DFT results

[GGA-PBE] CsCl-type TiOs: volume = 14.8 Å³/atom; vs experiment: volume 14.61 Å³/atom (diffraction)
[LDA] ScZnInO4 (No. 160), aluminum at the zinc position, site fraction 1/4 (remark: doubtful): net spin moment of the cell = 0.000 μB, largest spin moment on one atom = 0.000 μB